Crystal & Symmetry & Functional & Remark & ΔH$_f$ [eV/atom] & measured \\
\hline
trigonal Al$_5$Cu & P-3m1, #164 & DFT-HSE06 & doubtful: it includes the strain energy of another functional's geometry & -0.04 & - \\
HfRh & P4/mmm & TM & - & -0.83 & HfRh (Pm-3m): formation enthalpy = -191.6 kJ/mol (experimental value quoted from Topor and Kleppa) \\
trigonal Pb$_5$S$_3$SnTe$_3$ & P3m1, #156 & WC & - & -0.43 & - \\
rhombohedral Pt$_3$Se$_2$ & R32, #155 & DFT-r2SCAN & - & -0.10 & - \\
hexagonal AuC$_2$HgTa$_4$ & P-6m2, #187 & DFT-PBEsol & - & -0.46 & - \\
tetragonal CoFe$_3$MnNi & P4mm, #99 & rMS-RPBEl & doubtful: it includes the strain energy of another functional's geometry & 0.02 & - \\
Y5ScSb6 & C2/m & vdW-DF & doubtful: it includes the strain energy of another functional's geometry & -1.15 & - \\
monoclinic FH$_{11}$La$_4$ & Cm, #8 & DFT-r2SCAN & - & -0.99 & - \\
monoclinic Ag$_3$Al$_4$Ni$_6$Rh$_3$ & Cm, #8 & DFT-PBEsol & - & -0.27 & - \\
monoclinic Ga$_2$Li$_2$Se$_3$Te & C2, #5 & DFT-r2SCAN & - & -0.97 & - \\
Be3HgZn3S7 & R3m & r²SCAN+rVV10 & doubtful: it includes the strain energy of another functional's geometry & -0.94 & - \\
TiPtCo2Si4 & Pm & MACE-MPA-0 (machine-learned potential) & - & -0.52 & - \\